Computed values

1. rock salt PbS, (001)-oriented surface, 9.0 Å film: PBEsol calculated band gap 0.91 eV [measured: bulk PbS (Fm-3m): band gap 0.41 eV (bulk)]
2. NaAgCl2 (space group P4/mmm, No. 123), (110)-oriented surface, 8.3 Å film: PBEsol calculated band gap 1.36 eV
3. HfSnGeSiO8 (space group P-1, No. 2): HSE03 calculated band gap 3.39 eV
4. ordered HfSe1.5S0.5 (space group Cm, No. 8), isolated sheet, 2 layers: PBE0@PBE calculated band gap 1.92 eV [measured: bulk HfSe1.5S0.5 (alloy, P-3m1): band gap 1.35 eV (300 K, optical absorption edge)]
5. MgLa2TiO6 (space group P21/c), (010) surface, 8.4 Å film: LDA calculated band gap 3.00 eV
6. TiS2 (space group I-42d, No. 122), (110)-oriented surface, 9.6 Å film: PBEsol (remark: doubtful: the cells may differ in a second way, such as a distortion that only some of them made, so their differences needn't come from the stated change) calculated band gap 1.17 eV [measured: bulk TiS2 (C6, P-3m1): optical gap 0.7 eV (298 K, Ti1+xS2, x near 0)]
7. ordered Ge1.5Si1.5N4 (space group Imm2, No. 44): LDA calculated band gap 1.97 eV
8. CaGaGeH (space group P3m1, No. 156): revPBE calculated band gap 0.47 eV
9. AlBP2 (space group P-4m2): PBE0 calculated band gap 2.17 eV
10. NbW (space group Cmme, No. 67), (010)-oriented surface, 9.1 Å film: WC calculated band gap 0.00 eV
11. RhPd2, film with its surfaces parallel to the (0001) planes, about 14 Å thick ({111} on the underlying cubic axes), with Ni for the outermost Pd: PBEsol calculated band gap 0.00 eV
12. 2H-AlP, (11-20)-oriented surface, 7.7 Å film: HSE06@PBE calculated band gap 2.62 eV [measured: bulk AlP (F-43m): band gap 2.45 eV (300 K, indirect)]
13. rock-salt TlBr (space group Fm-3m), (001) surface, 16.9 Å film: PBE calculated band gap 2.47 eV [measured: bulk TlBr (Pm-3m): band gap 2.7 eV]
14. Hf2ZrSTe3Se2 (space group Cm): rev-vdW-DF2 calculated band gap 0.00 eV
15. chalcopyrite LiInSe2, (110)-oriented surface, 4.2 Å film: PBEsol calculated band gap 2.29 eV [measured: bulk LiInSe2 (Pna21): band gap 2.86 eV]
16. monoclinic InSe (space group C2/m), sheet, 2 layers: HSE06@PBE calculated band gap 2.11 eV [measured: InSe (R3m): band gap 1.47 eV (nanostructure, 5 layers, 300 K, Photoluminescence)]